[PET-OMat-S (machine-learned potential)] orthorhombic FeB4: atomic volume = 7.2 Å³ per atom; vs measured: volume 7.28 Å³/atom (diffraction)
[HSE03] cubic Li2S (111), 6.6 Å thick: calculated lowest direct band-gap energy E_dir = 4.161 eV